Simulation summary

DFT-PBEsol run on chalcopyrite BeGeN₂ finished: calculated minimum direct band gap = 3.166 eV; vs experiment: BeGeN2 (Pmc21): band gap = 4.9 eV (powder, diffuse reflectance)
DFT-HSE06 run on InAl8 [I4/mmm], (001) surface, 6.0 Å film finished: work function φ = 4.5 eV
PET-OMat-S (machine-learned potential) run on Mg3HgSe4 [P-43m] finished: Poisson's ratio (Voigt–Reuss–Hill average) = 0.349, polycrystalline longitudinal sound velocity = 3.783 km s⁻¹, transverse acoustic velocity vT in polycrystalline form = 1.820 km s⁻¹, elastic Debye temperature θD = 201.0 K
HISS run on ordered InP₀.₇₅Sb₀.₂₅ [R3m], neutral vacancy on the antimony sublattice (V_Sb), 32-atom simulation cell (remark: doubtful) finished: cell spin magnetic moment = 0.500 Bohr magnetons, maximum spin magnetic moment on a single atom = 0.050 Bohr magnetons
DFT-PBEsol run on (010) Fe₃B₄ surface [Immm], film 5.9 angstroms in thickness finished: E_surf = 3.0 J/m2
PET-OMat-S (machine-learned potential) run on MnPt₃Al₂ [P4/mmm], gallium substituting for platinum (Ga_Pt) (next to 8 Al and 4 Pt), substitution level 1/12 finished: substitution energy E_sub = 2.1 eV
r2SCAN+SOC run on ordered W₀.₅Mo₀.₅Pd₂ [P4/mmm] finished: calculated band gap = 0.0 eV
r2SCAN+D4 run on RbAgC2 [P4/mmm] finished: calculated largest Eg near the Fermi energy = 2.784 eV, calculated highest occupied to lowest unoccupied eigenvalue gap = 2.784 eV
HSE12s run on La₉In₃N₂ [P-3m1], oxygen substituting for nitrogen (O_N), substitution level 1/4 finished: average DOS within approximately ±0.4 eV of the Fermi level = 0.654 states/eV per atom
r2SCAN-L run on D019 Ni₃Sn, cobalt substituting for tin (Co_Sn), substitution level 1/6 finished: average DOS within approximately ±0.4 eV of the Fermi level = 0.992 states/eV per atom, spin polarization around the Fermi energy = -23.85 %, cell spin magnetic moment = 3.962 Bohr magnetons, maximum spin magnetic moment on a single atom = 1.988 Bohr magnetons
HSE06+D3(BJ) run on HfTa2Te6 [C2/m], sheet, 1 layer (remark: doubtful: it includes the strain energy of another functional's geometry) finished: ΔHf = -0.3 eV/atom
DFT-HSE06 run on (10-11) Cu₂Sb₃ surface [R-3c], film 8.4 angstroms in thickness (remark: doubtful: it includes the strain energy of another functional's geometry) finished: E_surf = 0.5 J/m2